{"formula": "half-Heusler YPdBi", "sg": "F-43m", "measured": "band gap = 0.1 eV (4.6 K, scanning tunnelling spectroscopy)", "xc": "HSE06 hybrid DFT", "calculated band gap Eg [eV]": 0.3}
{"formula": "Li2Co3B2", "sg": "Pbam", "xc": "DFT (PBE)", "largest on-site spin moment [Bohr magnetons]": 0.000}